When cubic intermetallic Mn<sub>2</sub>CoGa [F-43m, cubic] ((111) biaxial strain, ε = +2.4%) is calculated with MS-PBEl, the theoretical band gap is 0.00 eV. Experiment gives unstrained Mn2CoGa (F-43m) a band gap of 0 eV (metallic, no gap). When Sn₃SSeTe [Cm] is calculated with HSE06 hybrid DFT, the mean atomic volume is 28.7 Å³ per atom. When monoclinic Mg<sub>3</sub>Te<sub>2</sub>S [Cc, monoclinic] is calculated with r2SCAN meta-GGA (remark: without LO-TO splitting), the highest Γ-point phonon frequency is 316 cm⁻¹. When Mo2SiP [P4mm] is calculated with r2SCAN meta-GGA, the in-plane ρ<sub>0</sub> × λ (⊥ c) is 12.83 10⁻¹⁶ Ω m² and the bulk resistivity × MFP, c direction is 13.84 10⁻¹⁶ Ω m². When Sr5CaAg4Zn2 [C2/m] is calculated with r2SCAN+SOC (remark: doubtful: it includes the strain energy of another functional's geometry), the E<sub>f</sub> is -0.20 eV/atom. When triclinic BiTlK<sub>2</sub>I<sub>4</sub>Br<sub>2</sub> [P1, triclinic] is calculated with r2SCAN meta-GGA, the static dielectric constant ε<sub>0</sub> is 12.9. We ran r2SCAN meta-GGA on monoclinic sodium silver fluoride (NaAgF<sub>2</sub>) [P2<sub>1</sub>/m, monoclinic] (remark: without LO-TO splitting) and found that its highest Γ-point phonon frequency is 309 cm⁻¹. When GeCu2O4 [Fddd] is calculated with GGA-PBEsol (remark: doubtful: it relaxed to a cell whose proportions differ from the given one's by over 8%), the theoretical band gap is 0.00 eV. We ran r2SCAN+D3(BJ)-ATM+SOC on hexagonal rubidium cadmium chloride (RbCdCl<sub>3</sub>) [P6<sub>3</sub>/mmc, hexagonal] (biaxially strained by +1.5% in the (10-10) plane, cell otherwise fixed) and found that its theoretical minimum direct band gap is 4.190 eV. We ran HSE12s on BaSc2Zn2 [Cmmm] and found that its theoretical band gap is 0.00 eV. When rhombohedral ordered Sc<sub>0.625</sub>In<sub>0.375</sub>N [R-3m, rhombohedral] is calculated with r2SCAN meta-GGA, the directionally averaged hole effective mass (harmonic mean) is 0.422 mₑ. When hexagonal ScYCTe [P-6m2, hexagonal] (lattice fixed to that of YScCSe) is calculated with HSE06 hybrid DFT, the mean density of states in a window of roughly ±0.2 eV centred on E<sub>F</sub> is 0.098 states/eV per atom. When orthorhombic intermetallic InAl<sub>5</sub> [Pmmm, orthorhombic] is calculated with r2SCAN meta-GGA (remark: doubtful), the mean density of states in a window of roughly ±0.2 eV centred on E<sub>F</sub> is 0.359 states/eV per atom. We ran HSE06 hybrid DFT on orthorhombic MgGeAs<sub>2</sub> [Pna2<sub>1</sub>, orthorhombic] and found that its E<sub>f</sub> is -0.35 eV/atom. When monoclinic Cu<sub>4</sub>MnMgSi<sub>2</sub>S<sub>8</sub> [Pm, monoclinic] is calculated with AM05+U, the magnetization M is 0.31 μB per atom. When Cd2Zn3S2Te3 [R3m] (at 1.5 GPa) is calculated with HSE06 hybrid DFT, the theoretical minimum direct band gap is 0.958 eV. When trigonal cesium lead fluoride (Cs<sub>2</sub>PbF<sub>6</sub>) [P-3m1, trigonal] (at a pressure of 6 GPa) is calculated with HSE06 hybrid DFT, the theoretical minimum direct band gap is 5.952 eV. We ran HISS on Hf3ZrTi2Au3Cu3 [Cmm2] (+1.2% uniaxial strain along [001]) and found that its mean atomic volume is 17.4 Å³ per atom. We ran r2SCAN meta-GGA on monoclinic SnSi<sub>6</sub>C [Pm, monoclinic] and found that its shortest Sn–X distance (X in the first shell) is 2.541 Å and its longest Sn–X distance (X = first-shell neighbor) is 2.616 Å. We ran GGA-PBEsol on magnetite (Fe3O4) [Fd-3m] (at 10 GPa) (remark: doubtful: the run may have ended in a false, metastable or unconverged electronic or spin state) and found that its magnetization M is 0.86 μB per atom. In the lab, Fe3O4 (spinel, Fd-3m) at ambient pressure shows a saturation moment per atom of 0.6 μB. We ran GGA-PBEsol on InAl2Sn [Fm-3m] (remark: doubtful) and found that its mean density of states in a window of roughly ±0.2 eV centred on E<sub>F</sub> is 0.444 states/eV per atom and its mean Fermi speed is 12.17 10⁵ m/s. When SrAgIn [C2/m] is calculated with r2SCAN+SOC, the mean density of states in a window of roughly ±0.2 eV centred on E<sub>F</sub> is 0.510 states/eV per atom. When rhombohedral sodium lead tin chloride (Na<sub>2</sub>PbSnCl<sub>6</sub>) [R3, rhombohedral] is calculated with B3LYP+SOC, the theoretical minimum direct band gap is 4.168 eV, the G<sub>H</sub> is 4.96 GPa, the VRH Young's modulus is 12.38 GPa, the C<sub>11</sub> is 16.84 GPa, the C<sub>12</sub> is 7.43 GPa and the C<sub>13</sub> is 3.68 GPa. When monoclinic Ca<sub>4</sub>As<sub>2</sub>ClBr [P2/m, monoclinic] is calculated with HSE12s, the theoretical band gap is 2.12 eV. When TiRuAl2 [F-43m] (+2.4% biaxial strain in the (001) plane) is calculated with r2SCAN meta-GGA, the strain-induced change in total energy is 5.733 meV/atom and the mean in-plane stress (negative in compression) is 2.939 GPa. When SiC2As4 [Pn-3m] is calculated with MS0, the E<sub>f</sub> is 1.87 eV/atom. We ran HSE06+D3(BJ) on 3R-NbS<sub>2</sub> and found that its mean density of states in a window of roughly ±0.2 eV centred on E<sub>F</sub> is 0.690 states/eV per atom and its mean Fermi speed is 3.043 10⁵ m/s. We ran r2SCAN meta-GGA on Ca2PdO4 [Cmmm] and found that its mean atomic volume is 14.3 Å³ per atom. We ran PET-OMat-S (machine-learned potential) on tetragonal silver indium telluride (AgInTe<sub>2</sub>) [P-4m2, tetragonal] and found that its E<sub>f</sub> is -0.29 eV/atom. Measurements on AgInTe2 (I-42d) find a formation enthalpy of -115.1 kJ/mol (powder, 298 K, solid-state EMF at 420-489 K). When trigonal calcium lanthanum palladium arsenide (CaLaPd<sub>2</sub>As<sub>2</sub>) [P-3m1, trigonal] (+2.4% [11-20] uniaxial strain) is calculated with DFT-LDA, the mean density of states in a window of roughly ±0.2 eV centred on E<sub>F</sub> is 0.354 states/eV per atom. When ZrSiSb2 [Amm2] is calculated with DFT-LDA (remark: doubtful), the mean density of states in a window of roughly ±0.2 eV centred on E<sub>F</sub> is 0.128 states/eV per atom. When Ir2PtNi [I-4m2] is calculated with DFT-LDA, the mean atomic volume is 13.3 Å³ per atom.